DFT results

Cd$_5$ZnS$_6$ in R3, rhombohedral (under biaxial strain of -3% in the (0001) plane) was studied in PBE+D3(BJ), where its computed direct band gap equals 1.219 eV.
SiGe in Cm, monoclinic (under biaxial strain of -0.8% in the (010) plane) was studied in r2SCAN, where its computed direct band gap equals 1.168 eV.
Within GW (G0W0 from PBE), CdZnTe$_2$ in P$\bar{4}$m2, tetragonal is found to have a computed direct band gap of 1.329 eV.
Within HSE06@PBE, rock-salt NaCl in Fm-3m is found to have a computed direct band gap of 6.280 eV. When it is measured, the band gap is 8.5 eV (NaCl structure, approximate value).
Within HSE06, Ba3ZrHf2O9 in P4/mmm is found to have a computed direct band gap of 5.085 eV.
Within HSE06@PBE, ferroelectric orthorhombic ZrO$_2$ (under biaxial strain of -2% in the (001) plane) is found to have a computed direct band gap of 5.922 eV. Experimentally, unstrained ZrO2 (monoclinic, P21/c) has a smallest direct gap of 5.3 eV (electron energy loss spectroscopy).
Within HSE06@PBE, InAl$_5$N$_6$ in P3m1, trigonal (under an applied pressure of 20 GPa) is found to have a computed direct band gap of 2.814 eV.
YAlSe$_3$ in R$\bar{3}$c, rhombohedral was studied in PW91, where its computed direct band gap equals 0.735 eV.
Within GW (G0W0 from PBE), HfCl4 in P2/c is found to have a computed direct band gap of 6.471 eV.
Within PBE, MnGeO$_3$ ilmenite is found to have a computed direct band gap of 1.230 eV.
Li$_2$TaNbO$_6$ in Pmm2, orthorhombic ([010], [001] shear strain component = +1.2%) was studied in LAK, where its computed direct band gap equals 2.681 eV.
Ga3Al2BN6 in Cm was studied in HSE06@PBE, where its computed direct band gap equals 4.363 eV.
Within LDA, rhombohedral LaOF in R-3m is found to have a computed direct band gap of 4.160 eV.
ZnN4H8Br2 in C2/m (+2% biaxial strain in the (001) plane) was studied in LDA, where its computed direct band gap equals 4.295 eV.
Within HSE06, zinc-blende GaP in F-43m is found to have a computed direct band gap of 2.547 eV. In the lab, it shows a smallest direct gap of 2.76 eV (300 K).
Within r2SCAN0, stannite-type Cu$_2$HgSnSe$_4$ is found to have a computed direct band gap of 1.125 eV. In experiments on Cu2HgSnSe4 (I-42m), the band gap is 0.17 eV (tetragonal).
Within HSE06@PBE, Mg$_2$Zn$_4$SSe$_5$ in P3m1, trigonal is found to have a computed direct band gap of 2.453 eV.
GeZrO$_4$ in Cmmm, orthorhombic (+2% strain applied along the [010] axis) was studied in PBEsol, where its computed direct band gap equals 1.341 eV.
A sheet of BiTeI (+1.5% biaxial strain in its plane) was studied in HSE06@PBE, where its computed direct band gap equals 2.295 eV.
cubic Li$_2$S was studied in PBE0@PBE, where its computed direct band gap equals 5.957 eV.
K$_2$TlSbBr$_6$ in Fm$\bar{3}$m, cubic was studied in BLYP, where its computed direct band gap equals 0.839 eV.
Within HSE06@PBE, InAl$_3$O$_6$ in R$\bar{3}$, rhombohedral is found to have a computed direct band gap of 5.321 eV.
AlGaN$_2$ in P3m1, trigonal was studied in LDA, where its computed direct band gap equals 2.700 eV.
Within LDA, HfOS in P2$_1$3, cubic is found to have a computed direct band gap of 3.451 eV.